Computed values

Br6Cd2Sn in C2/m by hybrid DFT (HSE06) → theoretical energy gap 3.0 eV
CdH5K2Rb in I4/mcm by hybrid DFT (HSE06) → theoretical energy gap 4.3 eV
Cs2F6PdTl in Fm-3m by hybrid DFT (HSE06) → theoretical energy gap 0.7 eV
weberite-type NbNd3O7 in Cmcm by hybrid DFT (HSE06) (remark: 4f levels left out) → theoretical energy gap 4.3 eV
Fe3MnPd12 in P4/mmm by DFT (r2SCAN) → theoretical energy gap 0.0 eV
Cl6NaRb2Ti in C2/m by r2SCAN+U+rVV10 → theoretical energy gap 1.8 eV
Mg8Mn3O11 in R-3m by hybrid DFT (HSE06) → theoretical energy gap 4.1 eV
CIrPtY2 in P4/mmm by DFT (r2SCAN) → theoretical energy gap 0.0 eV
Br3KSe in P21/m by hybrid DFT (HSE06) → theoretical energy gap 2.8 eV
Cs6Si2OS6 in P21/c by r2SCAN+rVV10 → theoretical energy gap 3.5 eV
Ag2Cr2S6Sb in C2/m by hybrid DFT (HSE06) → theoretical energy gap 0.8 eV
P2RaSr2 in P-3m1 by hybrid DFT (HSE06) → theoretical energy gap 2.1 eV
Fe6Ge3Sc2 in P-62m by hybrid DFT (HSE06) → theoretical energy gap 0.0 eV
Ge4Li2O9 in Pca21 by DFT (r2SCAN) → theoretical energy gap 3.7 eV
AsK2SbZn2 in P-6m2 by hybrid DFT (HSE06) → theoretical energy gap 0.4 eV
F6RuY in R-3 by hybrid DFT (HSE06) → theoretical energy gap 2.7 eV
K3PuSb2Se6 in C2/m by r2SCAN+rVV10 → theoretical energy gap 1.1 eV
C4H3ClO4 in P21/c by hybrid DFT (HSE06) → theoretical energy gap 4.8 eV
AgAuBa2P2 in P-6m2 by hybrid DFT (HSE06) → theoretical energy gap 0.1 eV
Ca2Mg2Sr in P4/mbm by DFT (r2SCAN) → theoretical energy gap 0.0 eV
LaPd2Si2 in P4/nmm by DFT (r2SCAN) → theoretical energy gap 0.0 eV; vs experiment: LaPd2Si2 (I4/mmm): band gap 0 eV (a metal, no gap)
Cr2HgSSe3 in Imm2 by hybrid DFT (HSE06) → theoretical energy gap 0.5 eV
BrI2In in P-1 by hybrid DFT (HSE06) → theoretical energy gap 2.7 eV
F6In2NaSc in R3m by hybrid DFT (HSE06) → theoretical energy gap 4.1 eV